Calculations on monoclinic NiPdSi2 in P21/m ((001) in-plane biaxial strain of +0.75%) with DFT (PBEsol) yield a volume of 13.4 Å³ per atom.
In experiments on F6PdRb2 (Fm-3m), the volume is 17.48 Å³/atom (diffraction). Calculations on cubic F6PdRb2 in Fm-3m with DFT (r2SCAN) yield a volume of 17.2 Å³ per atom.
With WC, we obtain for hexagonal Fe4MnV in P-6m2 ((0001) in-plane biaxial strain of +1.5%) (remark: doubtful: the average over energy may be far from the value at the Fermi level itself, and can even change the other way) a density of states within about 0.4 eV of the Fermi level of 1.234 states/eV per atom and a spin polarisation near the Fermi level of -3.62 %.
Calculations on cubic double perovskite Ba2NaO6Os with DFT (PBE) yield a density of states within about 0.2 eV of the Fermi level of 0.499 states/eV per atom, a spin polarisation near the Fermi level of 42.55 % and a largest spin moment on one atom of 0.383 μB.
With DFT (PBEsol), we obtain for SiGe2N4 in P21/m (+1% biaxial strain in the (010) plane) a longest distance from Ge to its first shell of neighbours of 1.868 Å and a strain normal to the (010) plane of -0.423 %.
Calculations on SnMoS4 in Imma (at 1.5 GPa) with WC yield a volume of 21.4 Å³ per atom.
With DFT (PBEsol), we obtain for cubic Cd2RhW in Fm-3m (constrained to the MnRhCd2 lattice) a density of states within about 0.2 eV of the Fermi level of 1.877 states/eV per atom and a mean Fermi velocity of 1.611 10⁵ m/s.
Calculations on monoclinic AlN4Sc3 in Pm with hybrid DFT (HSE06) yield a calculated smallest direct gap of 2.834 eV.